Simulation summary

[DFT-PBEsol] cubic TiZn3 (Fm-3m, cubic) (remark: without LO-TO splitting): top optical phonon = 249 cm⁻¹
[DFT (r2SCAN)] WVN2 (P-6m2) (remark: without LO-TO splitting): top optical phonon = 632 cm⁻¹
[DFT-PBEsol] GaAlSb2 (R-3m) (remark: without LO-TO splitting): top optical phonon = 212 cm⁻¹
[PET-OMat-S+D3(BJ) (machine-learned potential)] trigonal YScGaN3 (P3m1, trigonal) (remark: without LO-TO splitting): top optical phonon = 618 cm⁻¹
[DFT-PBEsol] rhombohedral Sc2InYN4 (R-3m, rhombohedral) (remark: without LO-TO splitting): top optical phonon = 609 cm⁻¹
[Vashishta (force field)] wurtzite carborundum, at 3 gigapascals (remark: without LO-TO splitting): top optical phonon = 1029 cm⁻¹ [experiment: SiC (3-layer polytype, F-43m) at ambient pressure: highest zone-centre phonon = 795 cm⁻¹ (Raman)]
[DFT-PBEsol] InPd (P-6m2), on the lattice of LiPd (remark: without LO-TO splitting): top optical phonon = 318 cm⁻¹
[DFT-PBEsol] trigonal GaAl2As3 (P3m1, trigonal) (remark: without LO-TO splitting): top optical phonon = 369 cm⁻¹
[DFT-PBEsol] 2H-silver aluminium oxide (remark: without LO-TO splitting): top optical phonon = 782 cm⁻¹ [experiment: AgAlO2 (3-layer polytype, R-3m): highest zone-centre phonon = 711 cm⁻¹ (powder, Raman)]
[DFT-PBEsol] Zn2SeTe (P-4m2) (remark: without LO-TO splitting): top optical phonon = 195 cm⁻¹
[DFT-PBEsol] trigonal GaBPSb (P3m1, trigonal) (remark: without LO-TO splitting): top optical phonon = 669 cm⁻¹
[DFT-PBEsol] tetragonal Cs2HgO2 (I4/mmm, tetragonal) (remark: without LO-TO splitting): top optical phonon = 609 cm⁻¹